ordered Cs₂Te₀.₅Se₀.₅ [No. 123]; r2SCAN+rVV10; V/N 53.0 Å³/atom
CsMnAmSe₃ [No. 63]; r2SCAN+rVV10; V/N 31.3 Å³/atom
CsNaHfSe₃ [No. 63]; r2SCAN+rVV10; V/N 31.8 Å³/atom
Ti₇As₂S₂ [No. 44]; r²SCAN; V/N 15.3 Å³/atom
C₁₂H₅Cl₂N₅O₇ [No. 2]; r2SCAN+rVV10; V/N 11.1 Å³/atom
Rb2TcOCl5 [I4mm]; r2SCAN+rVV10; V/N 25.7 Å³/atom
K₆Co₂O₅ [No. 136]; r2SCAN+U; V/N 19.6 Å³/atom; vs expt.: volume 19.91 Å³/atom (293 K, diffraction)
Ni₈RuSe₈ [No. 225]; r²SCAN; V/N 16.8 Å³/atom
Fr₃OsF₇ [No. 127]; r²SCAN; V/N 21.9 Å³/atom
TlPtIO₆ [No. 149]; r²SCAN; V/N 16.3 Å³/atom
CrAlSi [No. 8]; r²SCAN; V/N 12.7 Å³/atom
Li₂PtP₂ [No. 127]; r²SCAN; V/N 14.9 Å³/atom
Hg₂InBr [No. 63]; r2SCAN+rVV10; V/N 28.3 Å³/atom
FeRhPdPt [No. 119]; r²SCAN; V/N 14.3 Å³/atom
Ca2Ni3 [Immm]; r²SCAN; V/N 17.7 Å³/atom
Hf₂Nb₃Si₄ [No. 14]; r²SCAN; V/N 16.4 Å³/atom